Calculated properties

| compound | symmetry | case | theory | remark | result | observed |
|---|---|---|---|---|---|---|
| MnFe2Sn3 | Cmmm, orthorhombic | - | the study of a magnetic slab (r2SCAN) | - | bulk-to-surface increase in magnetic moment Δμ of the most strongly magnetic species 0.34 Bohr magnetons | - |
| RbPt10Ge4 | P4/mmm, tetragonal | no spin | r²SCAN | - | volume 23.1 Å^3/atom | - |
| Hf4AgZn | P4/mmm, tetragonal | - | r²SCAN | - | volume 20.0 Å^3/atom | - |
| Li2TcF6(10-10) slab | P-31m, trigonal | - | r2SCAN+rVV10 | - | electron affinity at the semilocal level 3.78 eV; semilocal ionization energy 6.62 eV | - |
| ZrF | Fm-3m, cubic | no spin | r²SCAN | - | ΔHf -1.45 eV atom⁻¹ | - |
| Tl2MgF8 | C2/m, monoclinic | - | r2SCAN+rVV10 | - | volume 12.8 Å^3/atom | - |
| Ba2F5 | R-3m | - | HSE06 | - | theoretical bandgap energy 3.23 eV | - |
| Rb2SnO3 | Cmcm, orthorhombic | - | r²SCAN | - | ΔHf -1.76 eV atom⁻¹ | - |
| LaMgIn5 | P4/mmm | (111) surface | r²SCAN | - | surface energy σ 0.66 J/m^2 | - |
| AgCuZnGeTe4 | I-4 | - | HSE06 | - | volume 29.1 Å^3/atom | - |
| La3Sn4(010) slab | Cmcm, orthorhombic | - | r²SCAN | - | surface energy σ 0.67 J/m^2 | - |
| layered LiMoO2 | R-3m, rhombohedral | - | r2SCAN+rVV10 | - | volume 8.8 Å^3/atom | - |
| Ca3Ni4Ge4N3 | I4/mmm | - | r²SCAN | - | mass density 5.54 g/cc; formation energy ΔEcp relative to the most competing phases 33 meV/atom; E_coh per atom 4.55 eV atom⁻¹; DOS(EF) 0.27 per eV per atom | - |
| LuPt2Cu3(11-20) slab | R3m, rhombohedral | - | r2SCAN+rVV10 | - | surface energy σ 2.05 J/m^2 | - |
| RhCu3(112) slab | I4/mmm, tetragonal | slab: large | r²SCAN | - | adsorption energy E_ads of H at the r2SCAN level -0.63 eV; ΔE_ads(OH) at the r²SCAN level -0.13 eV; E_ads(H) − E_ads(OH) (r²SCAN) -0.50 eV | - |
| Co2B | I4/mcm, tetragonal | - | r²SCAN | - | largest site-resolved magnetic moment 1.43 Bohr magnetons; absolute spin polarisation at the Fermi level 45 %; energetic preference for ferromagnetism over the lowest-lying alternative ordering 46 meV per magnetic atom | ordered moment = 0.764 μB (for Co, saturation magnetization) |
| ScF | R-3m | - | r²SCAN | - | net magnetic moment μ 0.00 μB/atom | - |
| Ti3InC2 MAX phase | - | dilute limit of Cu doping | r²SCAN | - | solution energy of Cu relative to its pure element 0.45 eV; enthalpy of solution of Cu at saturation 0.49 eV; relaxation volume of the Cu solute -5.4 Å³; heat of solution at saturation minus that from the element 0.04 eV | - |
| inverse spinel Zn2SnO4 | Imma, orthorhombic | - | r²SCAN | - | modulus of elasticity in shear 65 GPa; elastic modulus (E) 173 GPa | - |
| V2SiC | P6_3/mmc, hexagonal | - | r²SCAN | - | mean energy for a set of vacant lattice sites 1.84 eV | - |
| CdBeO2 | I-42d, tetragonal | - | G0W0 with the Wannier-Mott model (from r2SCAN) | with the binding by the Wannier-Mott model | theoretical optical bandgap at the G0W0/BSE level 3.25 eV; lowest direct exciton energy (G0W0+BSE) 3.36 eV | - |
| Nd2Ir | Pnma | (010) surface | r²SCAN | - | surface energy σ 0.91 J/m^2 | - |
| gamma-Sr2GeSe4 | - | - | the study of doping limits (r2SCAN+rVV10, against HSE06's band edges) | - | E_CBM − E_pin for n-type doping 0.77 eV | - |
| GeAs2Se4 | Cm, monoclinic | - | rev-vdW-DF2 | - | volume 23.0 Å^3/atom | - |